According to GGA-PBE, MgAu₂TiGe₂ (11-20) (R3m) (8.6 Å thick) has a theoretical band gap of 0.00 eV. At the GGA-PBEsol level, Zn₃CdSe₄O₁₂ (P-1) shows a theoretical band gap of 3.41 eV. At the GGA-PBE level, the (100) surface of Na2La2Sb2O (Imm2) (11.7 Å film) shows a theoretical band gap of 0.00 eV. At the PW91 level, Zn₂BVAs₄ (100) (I-4) (5.3 Å thick) shows a theoretical band gap of 0.29 eV. At the HSE03 level, a freestanding sheet of BiSb₇Te₁₂ (R3m) (2-layer) shows a theoretical band gap of 0.55 eV. According to HSE06@PBE, GaAl₄P₅ (100) (Imm2) (7.7 Å thick) has a theoretical band gap of 2.11 eV. According to revPBE+SOC, the (11-20) surface of nickeline (NiAs) (P63/mmc) (3.6 Å film) has a theoretical band gap of 0.00 eV. Experimentally, bulk NiAs (niccolite, P63/mmc) has a band gap of 0 eV (metallic, no gap). According to TPSS, TiVGeSi3 (C2) has a theoretical band gap of 0.00 eV. According to vdW-DF-cx, InGaZnO₄ (11-20) (R3m) (6.6 Å thick) has a theoretical band gap of 1.56 eV. Experiment gives bulk InGaZnO4 (R-3m) a band gap of 3.27 eV (powder, optical gap). At the PW91 level, the (110) surface of rock-salt ZrC (Fm-3m) (6.6 Å film) shows a theoretical band gap of 0.00 eV. According to AM05, CsSi (001) (Cmcm) (11.7 Å thick) has a theoretical band gap of 0.00 eV. At the GGA-PBEsol level, AgGaNBr (11-20) (R3m) (5.0 Å thick) shows a theoretical band gap of 0.68 eV.